| crystal | space group | functional | result | experimental value |
|---|---|---|---|---|
| rubidium cadmium tin selenide (Rb2CdSnSe4) | I-42m, No. 121 | r2SCAN+rVV10 | average QTAIM atomic volume of Rb 25.8 Å3; average QTAIM atomic volume of Cd 21.5 Å3; average QTAIM atomic volume of Sn 20.5 Å3; average QTAIM atomic volume of Se 36.4 Å3 | - |
| Ti4Ga3 | P6/mmm | DFT-r2SCAN | interband part of Im ε(ω) at a photon energy of 0.5 eV 52; interband part of Im ε(ω) at a photon energy of 0.75 eV 74; interband part of Im ε(ω) at a photon energy of 1 eV 42; interband part of Im ε(ω) at a photon energy of 1.25 eV 31; interband part of Im ε(ω) at a photon energy of 1.5 eV 25; interband part of Im ε(ω) at a photon energy of 2 eV 20 | - |
| yttrium rhodium iridium germanide (YRhIrGe2) | I-4m2, No. 119 | DFT-r2SCAN | ΔHf -0.90 eV/atom | - |
| barium titanium selenide (BaTiSe3) | Cc, No. 9 | r2SCAN+rVV10 | computed energy band gap 0.22 eV | BaTiSe3 (P31c): band gap 0.2 eV (lowest absorption edge in polarised infrared transmission) |